Computed values

Calculations on Sb substituting for Te in a sheet of Li2TeI6 (1 in 7) with DFT-PBEsol yield a net spin moment of the cell of 1 μB and a largest spin moment on one atom of 0.125 μB.
Calculations on $\mathrm{N_{O}}$ in B$_{2}$CrGaO$_{6}$ (R$\bar{3}$, No. 148) (substituted fraction x = 1/24) with DFT-PBEsol yield a net spin moment of the cell of 10.99 μB and a largest spin moment on one atom of 2.797 μB.
Calculations on the (11$\bar{2}$0) facet of Ag$_{2}$Ca$_{4}$GaIn (R$\bar{3}$m, No. 166) (d$_{slab}$ = 5.2 Å) with DFT (LDA) (remark: doubtful: it includes the strain energy of another functional's geometry) yield a surface energy of 0.85 J/m2.
With DFT (r2SCAN), we obtain for Co$_{5}$Rh$_{3}$Ru$_{2}$ (P3m1, No. 156) a formation energy of 0.07 eV/atom.
Calculations on $\mathrm{Al_{i}}^{0}$ in AlAsIn$_{3}$Sb$_{3}$ (C2, No. 5) (48-atom supercell) with r2SCAN+SOC yield a calculated gap between filled and empty levels of 0.000 eV.
With r2SCAN+D3(BJ), we obtain for $\mathrm{P_{O}}$ (site 3 of 3) in F$_{2}$O$_{3}$Te$_{2}$ (P$\bar{1}$, No. 2) (substituted fraction x = 1/12) (remark: doubtful) a calculated widest gap near the Fermi level of 1.351 eV.
Calculations on the (11$\bar{2}$0) facet of IPSrZr (R3m, No. 160) (d$_{slab}$ = 8.1 Å) with hybrid DFT (HSE06) (remark: doubtful: it includes the strain energy of another functional's geometry) yield a surface energy of 0.56 J/m2.
With DFT (r2SCAN), we obtain for a (101) slab of LaRu$_{2}$Sb$_{2}$ (~8 Å thick, indexed on the ordered crystal's axes, outermost Sb replaced by P) a work function of 4.40 eV.
Calculations on $\mathrm{Cu_{i}}^{0}$ in F$_{3}$N$_{2}$OSr$_{6}$ (C2/m, No. 12) (36 atoms per supercell, pure elements as reference) with r2SCAN+D3(BJ)-ATM (remark: doubtful: it includes the strain energy of another functional's geometry) yield a formation energy of 2.36 eV.
With DFT (r2SCAN), we obtain for a (100) film of PdF4 (about 12 Å thick, with Br for the outermost F) an electron affinity of 7.69 eV.
With hybrid DFT (HSE06), we obtain for the (11-20) surface of CoPd (P-6m2) (6.6 Å film) (remark: doubtful: it includes the strain energy of another functional's geometry) a surface energy of 1.37 J/m2.
With DFT-PBEsol, we obtain for ThTlTe2Br (P21/m) a mean electron effective mass of 0.90 m_e.
With hybrid DFT (HSE06), we obtain for MoTa$_{3}$W$_{2}$ (P3m1, No. 156) a density of states within about 0.2 eV of the Fermi level of 0.738 states/eV per atom.
Calculations on $\mathrm{Si_{Al}}$ in AlF$_{5}$Mn (Cmcm, No. 63) (substituted fraction x = 1/6) with r2SCAN+rVV10 yield a substitution energy of 5.05 eV.
In experiments on undoped S3Ti (P21/m), the band gap is 1.3 eV. With rVV10, we obtain for $\mathrm{Pd_{Ti}}$ in S$_{3}$Ti (P2$_{1}$/m, No. 11) (substituted fraction x = 1/8) a calculated widest gap near the Fermi level of 0.315 eV and a calculated gap between filled and empty levels of 0.315 eV.
With hybrid DFT (HSE06), we obtain for $\mathrm{Ti_{Al}}^{0}$ (next to 4 Al, 4 Nb and 4 Ti) in Al$_{4}$NbRuTi$_{2}$ (Pmmm, No. 47) (32 atoms per supercell, pure elements as reference) (remark: doubtful: it includes the strain energy of another functional's geometry) a formation energy of 0.75 eV.
With WC, we obtain for the (110) surface of La2Rh2Au (Cmmm) (3.8 Å film) (remark: doubtful: it includes the strain energy of another functional's geometry) a surface energy of 1.31 J/m2.
Calculations on the (11$\bar{2}$0) facet of CoCuPt$_{2}$ (R$\bar{3}$m, No. 166) (d$_{slab}$ = 13.4 Å) with PET-OMat-S (machine-learned potential) yield a surface energy of 1.99 J/m2.
Calculations on GeIn$_{4}$S$_{3}$ (Pmmn, No. 59) with DFT-PBEsol yield a volume of 25.5 Å³/atom.
In the lab, FO3ScSr2 (K2MgF4-type layered perovskite, I4/mmm) shows a band gap of 5.38 eV (powder, diffuse reflectance spectroscopy). With N12, we obtain for FO$_{3}$ScSr$_{2}$ (P4/nmm, No. 129) a calculated widest gap near the Fermi level of 3.807 eV and a calculated gap between filled and empty levels of 3.807 eV.
With hybrid DFT (HSE06), we obtain for the (010) facet of Si$_{4}$TiZr (P$\bar{1}$, No. 2) (d$_{slab}$ = 10.0 Å) a calculated band gap of 0.00 eV.
Calculations on As$_{2}$In$_{5}$Sb$_{3}$ (Cm, No. 8) with DFT (r2SCAN) yield a mean distance from In to its 4 nearest neighbours of 2.764 Å.
With DFT-PBEsol, we obtain for a (10$\bar{1}$1) slab of AlB$_{2}$ (≈10 Å thick, Al → Ti substitution at the outermost Al sites) a mean distance to the nearest neighbour of 1.899 Å, a height between the outermost atoms of 8.502 Å and a distance from a replaced site to the nearest atom of the rest of the film of 2.271 Å.
With rev-vdW-DF2, we obtain for S$_{2}$SeTeW$_{2}$ (Imm2, No. 44) (remark: doubtful: the gap is so narrow that the bands may be inverted) a mean electron effective mass of 0.43 m_e.
With GAM, we obtain for $\mathrm{Hg_{Cd}}$ (next to 4 Te) in Cd$_{2}$Mg$_{2}$SeTe$_{3}$ (R3m, No. 160) (substituted fraction x = 1/8) (remark: doubtful: it includes the strain energy of another functional's geometry) a substitution energy of 0.74 eV.
Calculations on MoTa$_{5}$ (C2/m, No. 12) with DFT-PBEsol yield a calculated band gap of 0.00 eV.
With HISS, we obtain for the (100) facet of As$_{4}$Mg$_{2}$SiSn (I$\bar{4}$, No. 82) (d$_{slab}$ = 9.0 Å) an electron affinity of 3.62 eV.
Calculations on La$_{2}$O (P4/mmm, No. 123) with DFT-PBEsol yield a density of states within about 0.2 eV of the Fermi level of 0.945 states/eV per atom and a mean Fermi velocity of 4.248 10⁵ m/s.
With hybrid DFT (HSE06), we obtain for $\mathrm{Pt_{Ir}}$ (site 1 of 4) in HfIr$_{9}$Sc$_{2}$ (P4/mmm, No. 123) (substituted fraction x = 1/18) (remark: doubtful: it includes the strain energy of another functional's geometry) a substitution energy of -0.49 eV.
With DFT (r2SCAN), we obtain for $\mathrm{Bi_{Sn}}$ (next to 1 Ge, 2 Si and 1 Sn) in GeSi$_{2}$Sn$_{2}$ (P$\bar{1}$, No. 2) (substituted fraction x = 1/12) (remark: doubtful: it includes the strain energy of another functional's geometry) a substitution energy of 0.99 eV.
Calculations on the (100) surface of Hf3Zr2Ti2N7 (C2/m) (9.8 Å film) with hybrid DFT (HSE06) yield a work function of 2.60 eV.
With DFT (LDA), we obtain for $\mathrm{Al_{Cu}}^{0}$ in Al$_{2}$CuTi$_{3}$ (P2/m, No. 10) (24 atoms per supercell, pure elements as reference) (remark: doubtful: it includes the strain energy of another functional's geometry) a formation energy of -0.87 eV.